Calculated properties

Compound, Symmetry, System, measured, Theory, Remark, Calculated band gap [eV]
SnHfO4, I4_1/amd, -, -, vdW-DF-cx, -, 2.39
Ga3As2Sb, I-4m2, -, -, MS2, doubtful: the gap is so narrow that the bands may be crossed or inverted, 0.14
Ge3Sn2SiN8, Pm, -, -, HSE06, -, 2.78
SiSn, Cm, "(010) surface plane, H-terminated 4.2 Å slab", -, r2SCAN, -, 2.04
SnZnO3, C2/m, "(100) surface plane, t_film = 12.6 Å", SnZnO3 (phase not stated): band gap 3.5 eV (1e+20 carriers per cm³), PBE, -, 0.57
monoclinic ZrO2, P2_1/c, "(010) surface plane, t_film = 5.2 Å", bulk ZrO2 (P21/c): band gap 5.5 eV, PBE, -, 2.15
FeSi-type RuSi, P213, "(001) surface, 9.5 Å film", bulk RuSi (P213): band gap 0.31 eV (activated resistivity), PBE+D2, -, 0.00
Ba2SrCl6, P-62m, -, -, rSCAN, -, 4.83
ZnSiN2, R3m, -, -, GLLB-SC, -, 1.84
Ge2STe, Cm, "(010) surface plane, t_film = 6.0 Å", -, HSE06@PBE, -, 1.25
diamond cubic Si, Fd-3m, "(111) surface plane, H-terminated 12.6 Å slab", "bulk Si (diamond cubic, Fd-3m): band gap 1.12 eV (300 K, absorptance spectroscopy with Tauc analysis)", r2SCAN, -, 1.23
Ti4CN, I-4m2, "(100) surface plane, t_film = 8.3 Å", -, PBE, -, 0.00
GaInS3, C2/m, "(110) surface plane, t_film = 11.0 Å", bulk GaInS3 (P61): band gap 2.73 eV (imaging spectroscopic ellipsometry), HSE06, -, 1.09
Sn2GeSiO8, I-4, -, -, PBE0@PBE, -, 4.13
SnS2, -, ultrathin sheet, -, PBE, -, 1.57
cuprite Cu2O, -, "(111) surface plane, t_film = 9.8 Å", "bulk Cu2O (cuprite, Pn-3m): band gap 2.17 eV", HSE03, -, 1.65
AlN, Fm-3m, -, "AlN (phase not stated): band gap 6.2 eV (298 K, second group's measurement, ±0.1 eV, optical absorption)", HSE06, -, 6.00
Ga7AsP3Sb3, R3, -, -, HSEsol, -, 1.19
α-SnO, P4/nmm, -, "band gap 0.7 eV (indirect, optical absorption)", rev-vdW-DF2, -, 0.21
NbTiGe2, Cmmm, "(010) surface plane, t_film = 9.4 Å", -, WC, -, 0.00
CoNi2Si6, Immm, "(001) surface, 5.7 Å film", -, PBEsol, -, 0.00
Ga2TeS, -, ultrathin sheet, -, PBE, -, 1.53
AlHgCdPd, Pm, -, -, PBEsol, -, 0.00
AgTiHf, I4mm, "(100) surface plane, t_film = 7.7 Å", -, PBEsol, -, 0.00